How well do first-principles methods describe perovskite-type CeRh3B?

### Lattice constant a
| source | value | notes |
|---|---|---|
| PBEsol | 4.178 Å | calculated |
| measured | 4.188 Å | anti-perovskite, X-ray diffraction |
| measured | 4.176 Å | diffraction |
| measured | 4.18 Å | polycrystal, powder X-ray diffraction |

### Band gap
| source | value | notes |
|---|---|---|
| HSE06 | 0.00 eV | calculated |
| PBEsol+SOC | 0.00 eV | calculated |
| WC | 0.00 eV | calculated |
| r2SCAN+rVV10 | 0.00 eV | calculated |
| v2-sregTM | 0.00 eV | calculated |
| PBEsol | 0.00 eV | calculated |
| LDA | 0.00 eV | calculated |
| r2SCAN | 0.00 eV | calculated |
| PBE | 0.00 eV | calculated |
| measured | 0 eV | a metal, no gap |

### Volume
| source | value | notes |
|---|---|---|
| SevenNet-0 (machine-learned potential) | 15.29 Å³/atom | calculated |
| PBE | 15.15 Å³/atom | calculated |
| LDA | 14.38 Å³/atom | calculated |
| SevenNet-l3i5 (machine-learned potential) | 15.29 Å³/atom | calculated |
| PBEsol | 14.58 Å³/atom | calculated |
| CHGNet 0.3.0 (machine-learned potential) | 15.28 Å³/atom | calculated |
| r2SCAN | 14.9 Å³/atom | calculated |
| r2SCAN+rVV10 | 14.75 Å³/atom | calculated |
| measured | 14.56 Å³/atom | diffraction |